DFT results

HSE06 hybrid DFT gives SrCaMgP2 (Cmc21) a calculated Eg of 1.8 eV.
HSE06 hybrid DFT gives TlAsO2 (Pbcm) a calculated Eg of 3.5 eV.
HSE06 hybrid DFT gives RbK2Ag3Sb2 (R-3m) a calculated Eg of 1.6 eV.
r2SCAN meta-GGA gives Nb2Pt3 (I4/mmm) a calculated Eg of 0.0 eV.
r2SCAN meta-GGA predicts that Er3Ag3Ga8 (Immm) (remark: 4f levels left out) has a calculated Eg of 0.0 eV.
HSE06 hybrid DFT predicts that MgCdZn2S4 (I-42m) has a calculated Eg of 3.2 eV.
r2SCAN meta-GGA predicts that V13Rh3 (Pm-3m) has a calculated Eg of 0.0 eV.
HSE06 hybrid DFT predicts that NaTeF5 (sodium pentafluorotellurate(IV)) (Pnma) has a calculated Eg of 6.9 eV.
HSE06 hybrid DFT predicts that AgTaF6 (silver hexafluorotantalate) (R-3) has a calculated Eg of 5.3 eV.
an optimally tuned hybrid with spin-orbit coupling predicts that zinc-blende InP (F-43m) has a calculated Eg of 1.4 eV. When it is measured, the band gap is 1.35 eV (300 K).
r2SCAN+rVV10 predicts that ordered ZnTe0.2Se0.8 (P3m1) has a calculated Eg of 1.0 eV.
DD-r2SCANH with spin-orbit coupling gives Ba2GaSbS5 (Pnma) a calculated Eg of 3.5 eV.
r2SCAN meta-GGA gives Nb3GaC2 (P6_3/mmc) a calculated Eg of 0.0 eV.
HSE06 hybrid DFT gives Rb2Al2O(OH)6 (Aea2) a calculated Eg of 6.3 eV.
HSE06 hybrid DFT predicts that MgInF5 (C2/c) has a calculated Eg of 7.0 eV.
HSE06 hybrid DFT gives TlScS2 (P6_3/mmc) a calculated Eg of 1.4 eV. As measured, TlScS2 (P63/mmc) has a band gap of 1.51 eV (optical).